Experimentally, unstrained RuSi (P213) has a band gap of 0.26 eV (electrical transport). According to DFT-HSE06, B20 RuSi ((001) in-plane biaxial strain of +1%) (remark: doubtful: the step to a band edge, which was taken from another method's bands, may not hold here) has a calculated bandgap energy of 0.5 eV.

Experimentally, Li2GeO3 (Cmc21) has an optical gap of 6.0 eV. According to DFT-PBEsol, Li2GeO3 in Cmc21 has a calculated bandgap energy of 3.7 eV.

According to DFT-r2SCAN, an ultrathin sheet of BiSbS₃ has a calculated bandgap energy of 1.1 eV.

At the HSE06@PBE level, W₂Mo₂Se₇Te in Cm ((100) in-plane biaxial strain of +1.5%) shows a calculated bandgap energy of 1.2 eV.

According to HSEsol, HfZrO₄ in R3̄m has a calculated bandgap energy of 5.1 eV.

Experiment gives Si (Fd-3m) a band gap of 1.11 eV (300 K). At the PW91 level, diamond cubic Si in Fd3̄m shows a calculated bandgap energy of 0.6 eV.

At the DFT-r2SCAN level, an ultrathin sheet of ZrPtSe₂Te₂ shows a calculated bandgap energy of 0.3 eV.

At the HSE06@PBE level, I₂O₅ in P2₁/c shows a calculated bandgap energy of 4.0 eV.

As measured, unstrained Al0.25Ga0.25In0.5P (alloy, F-43m) has a band gap of 2.25 eV (disordered alloy, at direct-indirect crossover composition). According to DFT-PBEsol, In₂GaAlP₄ in Cm (lattice fixed to that of In₂GaAlAs₄) has a calculated bandgap energy of 0.6 eV.

At the r2SCAN+rVV10 level, Mo₄Se₃Te₅ in Pm (pressure: 8 GPa) shows a calculated bandgap energy of 0.0 eV.

At the GFN1-xTB (tight binding) level, Si₃CGe₂ in P3m1 ((0001) in-plane biaxial strain of -4.5%) shows a calculated bandgap energy of 0.0 eV.

When GeS0.25Se0.75 (alloy, Pnma) is measured, the band gap is 1.27 eV (nanostructure, diffuse reflectance). According to DFT (LDA), Ge4SSe3 in Pm (at 1 GPa) has a calculated bandgap energy of 0.6 eV.

At the DFT-PBEsol level, Mg₄TeSSe₂ in Pm shows a calculated bandgap energy of 1.8 eV.

At the GW (G0W0 from PBE) level, Tl₂TiF₆ in P3̄m1 shows a calculated bandgap energy of 7.4 eV.

In the lab, PtAl (cubic chiral B20 (FeSi type), P213) at ambient pressure shows a band gap of 0 eV (metallic, no gap). According to vdW-DF-C09, FeSi-type PtAl (pressure: 12 GPa) has a calculated bandgap energy of 0.0 eV.

At the PBE0 level, Na₂MgSe₂ in Ibam ([001] axis strained uniaxially by +1.2%) shows a calculated bandgap energy of 3.8 eV.

At the HSE06@PBE level, Mg₄SSeTe₂ in P4̄2m ((001) in-plane biaxial strain of +0.5%) shows a calculated bandgap energy of 2.6 eV.

According to HSEsol, In₂YAlN₄ in P3m1 has a calculated bandgap energy of 1.6 eV.

Measurements on unstrained Ga0.6In0.4Sb (alloy, F-43m) find a band gap of 0.4 eV (polycrystal, 300 K, electrical and optical). At the DFT-r2SCAN level, In₂Ga₃Sb₅ in Imm2 ([100] axis strained uniaxially by -2.4%) shows a calculated bandgap energy of 0.0 eV.

As measured, CsCl (Pm-3m) has a band gap of 8.3 eV. According to SCAN, rock-salt CsCl in Fm-3m has a calculated bandgap energy of 5.5 eV.

At the PBE+D3(BJ) level, Ga₂SeS in R3m shows a calculated bandgap energy of 1.1 eV.

According to AM05, CuGaW₂O₈ in P2 ([100] axis strained uniaxially by -1%) has a calculated bandgap energy of 0.6 eV.

According to GW (G0W0 from PBEsol), Sn₂GeSiO₈ in P2/m ((001) in-plane biaxial strain of +4.5%) has a calculated bandgap energy of 2.5 eV.

According to revPBE, Ga₂BiBr in P6̄m2 (lattice fixed to that of Ga₂BiI) has a calculated bandgap energy of 0.0 eV.